MnFePtAl in F$\bar{4}$3m was studied in RPA@PBEsol (remark: doubtful: it includes the strain energy of another functional's geometry), where its formation energy equals -0.47 eV/atom.

In$_2$AlGaN$_3$As in Cm was studied in LDA (remark: doubtful: it includes the strain energy of another functional's geometry), where its energy of mixing from In2Ga2N3As and In2Al2N3As in the Cm structure equals 2.099 meV/atom.

Li$_2$Ca$_2$AsP in P$\bar{4}$m2 was studied in AFQMC, where its cohesive energy equals 3.283 eV/atom.

MgZnO2 in P4/mmm (1 + 1 superlattice) was studied in PET-OMat-S (machine-learned potential), where its volume equals 9.9 Å³/atom.

Within HSE06, BaMgAu in P4/nmm is found to have a density of states within about 0.2 eV of the Fermi level of 0.669 states/eV per atom.

AuInO2 in R-3m was studied in PBEsol, where its elastic constant C13 equals 114.3 GPa, its elastic constant C33 equals 339.4 GPa, its elastic constant C44 equals 16.70 GPa, its Poisson's ratio (Hill average) equals 0.383, its longitudinal speed of sound in a polycrystal equals 4.311 km/s and its transverse speed of sound in a polycrystal equals 1.877 km/s.

Within PET-OMAD-S (machine-learned potential), SrMgAgBi in F$\bar{4}$3m is found to have a lowest optical phonon at the zone centre (negative if imaginary) of 61.79 cm⁻¹.

Within HSE06, TiIr in Cmmm (-1.5% biaxial strain in the (001) plane) (remark: without LO-TO splitting) is found to have a highest zone-center phonon of 341 cm-1.

Within r2SCAN, MgCdHgZnTe$_4$ in Pm is found to have a calculated band gap of 1.16 eV.

tetragonal BaTiO$_3$ in P4mm (-0.8% biaxial strain in the (110) plane) was studied in SOGGA, where its volume equals 12.4 Å³/atom. Experimentally, unstrained BaTiO3 (P4mm) has a volume of 12.86 Å³/atom (diffraction).

Within r2SCAN, NaAgCdSnO4 in I-4 is found to have an electron effective mass of 0.25 m_e.

ZnWN2 in P63/mmc (-1.5% biaxial strain in the (10-10) plane) was studied in HSE06, where its calculated band gap equals 1.02 eV.

ZrAs in P6$_3$/mmc (started as NiAs type) was studied in RPA@r²SCAN (remark: doubtful: it includes the strain energy of another functional's geometry), where its energy relative to the P63/mmc structure equals 72.06 meV/atom.

Within CHGNet 0.3.0 (machine-learned potential), GaAl$_3$N$_4$ in P3m1 (+0.75% uniaxial strain along [0001]) is found to have an energy relative to the unstrained cell of 0.453 meV/atom and a uniaxial stress, positive in tension of 1.815 GPa.

InSe in C2/m was studied in r²SCAN+D3(BJ), where its lattice constant a equals 6.979 Å, its lattice constant b equals 4.030 Å, its lattice constant c equals 8.763 Å, its density equals 5.417 g/cm³, its mean distance to the nearest neighbour equals 2.645 Å and its mean distance from Se to its 3 nearest neighbours equals 2.645 Å. As measured, InSe (rhombohedral, R3m) has a density of 5.53 g/cm³.

MgCd2HgS4 in Pm was studied in r2SCAN, where its electron effective mass equals 0.18 m_e.

Ga$_2$B$_2$AsPSb$_2$ in C2 was studied in PBEsol, where its longitudinal speed of sound in a polycrystal equals 5.530 km/s, its transverse speed of sound in a polycrystal equals 3.313 km/s and its elastic Debye temperature equals 406.8 K.

Within MS-B86bl, Sc3As2S in Immm (at 20 GPa) is found to have a calculated band gap of 0.00 eV.

Within LDA, Ag2TeS in Cmc21 is found to have a volume of 22.8 Å³/atom.

triclinic CaGe$_2$O$_5$ (+2% biaxial strain in the (100) plane) was studied in PBEsol, where its volume equals 11.7 Å³/atom. Experiment gives unstrained CaGe2O5 (P-1) a volume of 11.35 Å³/atom (diffraction).

Within PET-MAD-S 1.6 (machine-learned potential), Rh$_2$Sn$_3$Pb in Fmm2 (at 3 GPa) is found to have a volume of 19.8 Å³/atom.

Within PBEsol, LiBa$_4$B$_3$N$_6$ in Im$\bar{3}$m (remark: without LO-TO splitting) is found to have a highest zone-center phonon of 1625 cm-1.

Within PET-OMAD-S (machine-learned potential), NbPtCu in P$\bar{6}$m2 is found to have a volume of 14.6 Å³/atom.

KRbPdH2 in Cmcm was studied in r2SCAN, where its hole mass (harmonic mean over directions) equals 1.516 m_e, its highest zone-centre vibration of the computed cell equals 1672 cm⁻¹ and its energy of mixing from Rb2PdH2 and K2PdH2 in the I4/mmm structure equals 4.656 meV/atom.

Within EAM (force field), PtCu$_2$Al in P4/mmm (remark: doubtful: it relaxed to a cell whose proportions differ from the given one's by over 8%; without LO-TO splitting) is found to have a highest zone-center phonon of 302 cm-1.

ZrPd3Si2 in P6/mmm was studied in HSE06, where its volume equals 15.9 Å³/atom.

GaNbO4 in I-4m2 was studied in HSE06, where its calculated band gap equals 3.17 eV.

MgHgZnS$_3$ in Imm2 was studied in HISS+SOC, where its calculated band gap equals 2.70 eV.

Within r2SCAN, CdAsS2Br in C2/m is found to have a density of 4.541 g/cm³, a mean distance to the nearest neighbour of 2.474 Å, a lattice constant a of 13.07 Å, a lattice constant b of 3.767 Å, a lattice constant c of 9.850 Å and a β of the conventional cell of 91.64 °.

Hg$_8$S$_6$SeTe in R3m was studied in r2SCAN, where its volume equals 27.6 Å³/atom.

Within PBEsol+SOC, TaNbTi in Imma is found to have a density of states within about 0.2 eV of the Fermi level of 1.345 states/eV per atom.

TaNb$_2$W$_3$ in P4/mmm was studied in RPA@r²SCAN, where its formation energy equals -0.05 eV/atom.